First-principles data

According to GGA-PBEsol, wurtzite CdSe (space group P63mc) (-3% uniaxial strain along [0001]) (remark: without LO-TO splitting) has a maximum zone-center phonon frequency (no LO-TO splitting) of 192 cm^-1.

According to MACE-MPA-0 (machine-learned potential), Pb<sub>2</sub>LaNbO<sub>6</sub> (space group Pmm2) (-1% uniaxial strain along [001]) has a total energy per atom referenced to zero strain of 0.162 meV atom⁻¹ and a tension-positive uniaxial stress of -0.286 GPa.

According to HSEsol, InSbNi<sub>2</sub>O<sub>6</sub> (space group R3) has a calculated E<sub>g</sub>^dir of 2.559 eV and a largest local spin magnetic moment μ<sub>spin</sub> of 1.678 Bohr magnetons. In the lab, it shows an ordered moment of 1.89 μB (trigonal corundum-related Ni3TeO6 type, for Ni, 1.7 K, neutron powder diffraction).

At the r²SCAN level, NaPb (space group P4/mmm) shows a density of states within about 0.2 eV of the Fermi energy of 0.439 states/eV per atom and a mean Fermi velocity ⟨v<sub>F</sub>⟩ of 10.65 10⁵ m/s.

At the LDA level, LiMnAs (space group P4/nmm) shows a net magnetic moment μ of 0.00 μB/atom.

At the MACE-MPA-0 (machine-learned potential) level, YScSi<sub>2</sub>O<sub>7</sub> (space group C2/m) (C2 order with 67% unlike pairs) shows a G<sub>H</sub> of 62.21 GPa, an aggregate Young's modulus Y (VRH) of 162.5 GPa, a highest zone-center phonon frequency of the computed cell of 1039 cm^-1, an energy relative to the C2 ordering with 100% unlike pairs of 1.398 meV atom⁻¹, a ν (Hill average) of 0.306 and a longitudinal sound velocity v<sub>l</sub> (polycrystalline) of 7.836 km/s.

At the r2SCAN+rVV10 level, rutile TiO2 (space group P42/mnm) (remark: doubtful: it includes the strain energy of another functional's geometry) shows an enthalpy of formation of -3.38 eV/atom. As measured, it has a formation enthalpy of -945 kJ/mol (rutile, 298 K).

At the HSE06@PBE level, Li<sub>2</sub>GeO<sub>3</sub> (space group Cmc2<sub>1</sub>) (-2.4% biaxial strain in the (001) plane, other dimensions held) shows a calculated E<sub>g</sub>^dir of 5.715 eV. In experiments on unstrained Li2GeO3 (Cmc21), the optical gap is 6.0 eV.

According to rev-vdW-DF2, CuO (space group P4/nmm) has an atomic volume of 11.8 Å3/atom. Experiment gives CuO (C2/c) a volume of 10.11 Å³/atom (diffraction).

According to PBE+D3(BJ), ordered MoSe<sub>0.75</sub>Te<sub>1.25</sub> (space group Pm) (+1% biaxial strain in the (001) plane) has a maximum first-shell bond length around tellurium of 2.815 angstrom and a perpendicular strain ε<sub>⊥</sub> along the (001) normal of -1.178 %.

At the MACE-MPA-0+D3(BJ) (machine-learned potential) level, ordered Mg<sub>0.5</sub>Zn<sub>0.5</sub>SiO<sub>3</sub> (space group C2/c) shows an atomic volume of 11.1 Å3/atom.

According to PET-MAD-S 1.6 (machine-learned potential), YCd<sub>3</sub> (space group Fm-3m) (at 3 GPa) has an atomic volume of 21.6 Å3/atom. Measurements on YCd3 (Fm-3m) at ambient pressure find a volume of 25.45 Å³/atom (diffraction).

At the GGA-PBEsol level, GeP<sub>2</sub>Te<sub>4</sub> (space group I-4m2) shows an enthalpy of formation of 0.16 eV/atom.

At the PET-OMAD-S (machine-learned potential) level, Rb<sub>3</sub>Bi<sub>2</sub> (space group C2/c) shows an atomic volume of 45.1 Å3/atom.

According to PBE0@PBE, HfZr<sub>2</sub>O<sub>6</sub> (space group C2) (+1.2% uniaxial strain along [100]) (remark: doubtful: the pseudopotential, basis or grid may have caused an error) has a calculated bandgap of 6.88 eV.

At the GGA-PBE level, D022 ZrAl<sub>3</sub> shows an enthalpy of formation of -0.47 eV/atom. Measurements on ZrAl3 (D023 tetragonal (tI16), I4/mmm) find a formation enthalpy of -0.5348 eV/atom (298 K, solution calorimetry in liquid Al).

According to r²SCAN, SrLaFe<sub>4</sub>O<sub>7</sub> (space group C2) has a largest local spin magnetic moment μ<sub>spin</sub> of 3.720 Bohr magnetons.

At the GGA-PBEsol level, SnSi (space group Pmma) shows a density of states within about 0.2 eV of the Fermi energy of 0.145 states/eV per atom.

At the rev-vdW-DF2 level, ordered GeS<sub>0.25</sub>Te<sub>0.75</sub> (space group Pm) (+2.25% biaxial strain in the (001) plane, other dimensions held) shows a mean nearest-neighbour distance of 2.727 angstrom, a d<sub>min</sub>(Ge–first shell) of 2.496 angstrom and a maximum first-shell bond length around germanium of 3.289 angstrom.

According to GGA-PBE, VTi<sub>2</sub>ZrN<sub>4</sub> (space group P2/m) has a net magnetic moment μ of 0.11 μB/atom.

According to HSE06@PBE, SnSi<sub>2</sub>O<sub>6</sub> (space group C2/c) (+1% biaxial strain in the (100) plane) has a calculated E<sub>g</sub>^dir of 5.168 eV.

At the r²SCAN level, Au3Sn (space group Pm-3m) shows an enthalpy of formation of 0.02 eV/atom.

At the r²SCAN level, ZrTi3N4 (space group P4/mmm) shows a density of states within about 0.4 eV of the Fermi energy of 0.403 states/eV per atom.

According to PW91, Au<sub>4</sub>NF (space group P-43m) (at 5 GPa) (remark: without LO-TO splitting) has a maximum zone-center phonon frequency (no LO-TO splitting) of 672 cm^-1.